TiNAt (Pmmn, no. 59)
functional: vdW-DF2
remark: without LO-TO splitting
highest phonon wavenumber at q = 0 (without LO–TO splitting): 560 cm-1

Pt2InYO7 (Imma, no. 74)
functional: SevenNet-l3i5 (machine-learned potential)
remark: without LO-TO splitting
highest phonon wavenumber at q = 0 (without LO–TO splitting): 612 cm-1

C2H6Hg (P21/c, no. 14), shear strain of +3.38% between the [001] and [010] directions
functional: r2SCAN+D3(BJ)-ATM
computed VBM–CBM gap: 4.38 eV

OsCl4 (osmium tetrachloride) (Cmmm, no. 65), (001) in-plane biaxial strain of +2%
functional: BEEF-vdW
magnetization M: 0.00 μ_B/atom

C15Bi2O15W3 (P-1, no. 2), under 1 GPa
functional: DD-PBE0+SOC
computed VBM–CBM gap: 2.80 eV

LiYO2 (P63/mmc, no. 194)
functional: DFT-r2SCAN
volume: 15.0 A^3/atom
experiment: LiYO2 (P21/c): volume 12.87 Å³/atom (diffraction)

Ta2Au2C (R-3m)
functional: MACE-MPA-0 (machine-learned potential)
incompressibility: 149 GPa

Au6In2Ag (C2/m)
functional: DFT-PBEsol
DOS near E_F (about ±0.2 eV): 0.247 states/eV per atom

In2B4PSb5 (P3m1, no. 156), (0001) in-plane biaxial strain of -0.75%
functional: DFT-HSE06
DOS near E_F (about ±0.4 eV): 0.254 states/eV per atom

AgAlBa2O4 (P4/mmm, no. 123)
functional: DFT-PBEsol
remark: doubtful
orientationally averaged effective hole mass (harmonic average): 1.458 m0

La4AsTe3 (Cmmm, no. 65)
functional: DFT-HSE06
DOS near E_F (about ±0.2 eV): 0.425 states/eV per atom

H4Hg2N2BrCl (Pmm2, no. 25), (001) in-plane biaxial strain of +2.4%
functional: PET-OMAD-S (machine-learned potential)
strain energy per atom: 2.141 meV per atom
half-trace of the in-plane stress tensor (compression negative): 0.964 GPa

ZnPd2NiSc4 (R-3m, no. 166)
functional: MACE-MPA-0 (machine-learned potential)
modulus of rigidity (Hill average): 35.40 GPa
VRH Young's modulus: 93.76 GPa
c11: 138.3 GPa
c12: 68.39 GPa
c13: 60.84 GPa
c33: 143.9 GPa

nickeline (nickel arsenide), (10-10) in-plane biaxial strain of +1.5%
functional: DFT-r2SCAN
volume: 14.3 A^3/atom
experiment: unstrained NiAs (P63/mmc): volume 14.07 Å³/atom (diffraction)

MoW2SiC4 (P3m1, no. 156), P3m1 ordering, 30% unlike pairs
functional: LAK
DOS near E_F (about ±0.4 eV): 0.478 states/eV per atom

NiCaO2 (P4/mmm, no. 123), under 8 GPa
functional: DFT-r2SCAN
relative volume change: -5.441 %